DFT results

the calcium silver arsenide CaAgAs in #194 (at the lattice parameters of SrAgAs) was studied in r2SCAN, where its average DOS within approximately ±0.2 eV of the Fermi level equals 0.008 states/eV per atom. Experiment gives PbF4 (I4/mmm) a volume of 14.48 Å³/atom (diffraction). the lead fluoride PbF₄ in #139 was studied in PET-OMat-S+D3(BJ) (machine-learned potential), where its volume equals 15.4 Å^3/atom. the magnesium zinc oxide Mg₂ZnO₃ in #164 (+0.5% biaxial strain parallel to (11-20)) was studied in PBEsol, where its directionally averaged hole effective mass (harmonic mean) equals 1.058 mₑ, its elastic strain energy equals 0.436 meV/atom and its ⟨σ∥⟩ (tension positive) equals 1.764 GPa. Within PBE, Mo₂Cr₃Ge₃C in #193 is found to have a largest single-site spin moment (m_max) of 1.320 μB. Within PBEsol, ordered In₀.₅GaAl₀.₅O₃ in #8 is found to have a compression modulus of 157 GPa. Within LDA, NbSnS₃Se in #156 (at the lattice parameters of VSnS₃Se) is found to have an average DOS within approximately ±0.2 eV of the Fermi level of 0.404 states/eV per atom. Within r2SCAN+rVV10, BaSrZr2O6 in P4/mmm (+1.8% shear strain between [100] and [001]) (remark: doubtful) is found to have a directionally averaged hole effective mass (harmonic mean) of 1.267 mₑ. Within HSE06, HfZrS2Se2 in Cm is found to have a theoretical E_gap of 1.15 eV. As measured, unstrained SiC (P63mc) has a volume of 10.34 Å³/atom (diffraction). 2H-SiC in #186 (-1% biaxial strain parallel to (0001)) was studied in LDA, where its volume equals 9.9 Å^3/atom. Within revPBE+D3, rock-salt CsCl (-2% strain applied along the [110] axis) is found to have an elastic strain energy of 0.949 meV/atom and a longitudinal stress in uniaxial tension (+) or compression (−) of -0.331 GPa. Measurements on InN (wurtzite, P63mc) find a bulk modulus of 125 GPa (X-ray diffraction). Within PET-OMAD-S+D3(BJ) (machine-learned potential), InN in F-43m is found to have a compression modulus of 138 GPa. Within LDA, Co2Ag2AlBi in P3m1 is found to have an average DOS within approximately ±0.2 eV of the Fermi level of 1.179 states/eV per atom, a spin polarization near the Fermi level of -63.58 % and a largest single-site spin moment (m_max) of 1.291 μB.